First-principles data

Calculations on In4AsN3 in P-43m with r²SCANh (remark: doubtful: the k-mesh, or the interpolation on it, may be too coarse) yield a theoretical lowest direct band-gap energy E_dir of 0.243 eV.
With PBE, we obtain for In3GaO6 in R3 a theoretical lowest direct band-gap energy E_dir of 1.249 eV.
With PBE+D3(BJ), we obtain for gold(I) bromide in P4_2/ncm (-1.5% axial strain in the [100] direction) a theoretical lowest direct band-gap energy E_dir of 1.499 eV.
Calculations on CaMgOS in R3m (pressure: 7.5 GPa) with LAK yield a theoretical lowest direct band-gap energy E_dir of 3.353 eV.
With HSE06, we obtain for ScB5N6 in P-62m a theoretical lowest direct band-gap energy E_dir of 3.965 eV.
With HSE06@PBE, we obtain for In2GaAlN4 in P3m1 (+1% biaxial strain in the (0001) plane, other dimensions held) a theoretical lowest direct band-gap energy E_dir of 1.482 eV.
Calculations on Ga4PAs3 in Pmm2 with PBEsol yield a theoretical lowest direct band-gap energy E_dir of 0.723 eV. In experiments on Ga4PAs3 (alloy, F-43m), the band gap is 1.72 eV (film, photoluminescence).
With HSE06, we obtain for Rb2ThF6 in P-62m (same cell size and shape as K2ThF6) a theoretical lowest direct band-gap energy E_dir of 9.161 eV.
Calculations on diamond cubic Si in Fd-3m with HSE06 yield a theoretical lowest direct band-gap energy E_dir of 3.344 eV. Experiment gives it a smallest direct gap of 3.4 eV (298 K, at Γ).
With PBE0@PBE, we obtain for Al5C3N in P6_3/mmc a theoretical lowest direct band-gap energy E_dir of 3.822 eV.
With PBE, we obtain for CdP2O6 in C2/c a theoretical lowest direct band-gap energy E_dir of 3.913 eV.
With MS2, we obtain for a two-dimensional structure of LaYGeI2 a theoretical lowest direct band-gap energy E_dir of 0.489 eV.